First-principles data

We ran r2SCAN+rVV10 on TlInBr3 (P21/c) and found that its magnetic moment is 0.00 μB per atom.

We ran DFT-r2SCAN on Be2CaN2 (P4/mbm) and found that its shear modulus is 53 GPa and its tensile modulus is 139 GPa.

When diamond-cubic Ge is calculated with r2SCAN+rVV10, the volume per atom is 22.6 Å³ per atom. As measured, it has a volume of 22.63 Å³/atom (298 K, diffraction).

We ran r2SCAN+U on a neutral oxygen vacancy (V_{O}) in As2O7W (P3) and found that its change in total cell magnetization due to one vacancy is 0.00 μ_B.

We ran r2SCAN+rVV10 on LiHg30CmSe8S24 (Cm) and found that its formation enthalpy is -0.30 eV per atom.

We ran DFT-r2SCAN on AsBiO6Si (P312) and found that its density ρ is 6.69 g/cc, its energy above the lowest-energy combination of other phases is 64 meV atom⁻¹ and its atomisation energy per atom is 4.88 eV per atom.

When the (0001) Cl2Mg2O2 surface (P-3m1) is calculated with r2SCAN+rVV10, the specific surface energy is 0.11 J/m^2.

When a neutral nitrogen vacancy (V_{N}) in MnN3Ni8Zn3 (Pmmm) is calculated with DFT-r2SCAN, the change in total cell magnetization due to one vacancy is 1.22 μ_B.

We ran DFT-r2SCAN on the (120) surface of V4Mo3Tc (Pmmm) and found that its work function Φ is 4.27 eV.

We ran r2SCAN+rVV10 on the (001) HfNORb surface (P4/nmm) and found that its specific surface energy is 0.33 J/m^2.

When the (100) Cu8Y surface (Immm) is calculated with DFT-r2SCAN, the DFT-r2SCAN adsorption energy of atomic hydrogen is -0.75 eV, the DFT-r2SCAN adsorption energy of atomic sulfur is -3.31 eV and the r²SCAN adsorption energy difference ΔE_H* − ΔE_S* is 2.56 eV.

We ran DFT-r2SCAN on BeZnGa2As2Te2 (P2221) and found that its formation enthalpy is -0.45 eV per atom.

We ran DFT-r2SCAN on Al2NiO4 (Imma) and found that its magnetic moment is 0.00 μB per atom.

We ran DFT-r2SCAN on the (10-1) Al2C2Cr surface (C2) and found that its work function Φ is 5.08 eV.

We ran RPBE on Al3MoZr2 (P63/mmc) (compare: mixture) and found that its GGA-RPBE atomic volume is 18.39 Å³ per atom, its RPBE formation energy is -0.404 eV per atom and its maximum atomic moment m_max at the RPBE level is 0.00 μ_B.

When Cd6Te5S (P31m) is calculated with r2SCAN+rVV10, the shear modulus is 14 GPa and the tensile modulus is 37 GPa.

When a neutral nitrogen vacancy (V_{N}) in Ca2HgN2 (I4/mmm) is calculated with r2SCAN+rVV10, the change in total cell magnetization due to one vacancy is 0.00 μ_B.

When Dy2O2S (P-3m1) is calculated with DFT-r2SCAN, the volume per atom is 16.3 Å³ per atom.

When the (100) BiNaS2 surface (I41/amd) is calculated with DFT-r2SCAN, the ionization potential is 4.87 eV.

When pyrochlore Y2Hf2O7 (Fd-3m) is calculated with DFT-HSE06, the theoretical Eg^dir is 4.80 eV and the bandgap calculated with spin–orbit coupling (SOC) is 4.72 eV.

When AsNSr3 (Pnma) is calculated with DFT-HSE06, the theoretical energy band gap is 1.56 eV.

We ran DFT-r2SCAN on KPt2Zn4 (P4/mmm) and found that its formation enthalpy is -0.23 eV per atom.

When the (103) CdF2Pb2S2 surface (P42/nmc) is calculated with DFT-r2SCAN, the specific surface energy is 0.37 J/m^2.

We ran DFT-HSE06 on PbCu2SiS4 (P3121) and found that its theoretical energy band gap is 2.34 eV. Experimentally, PbCu2SiS4 (α, trigonal) has a band gap of 1.69 eV.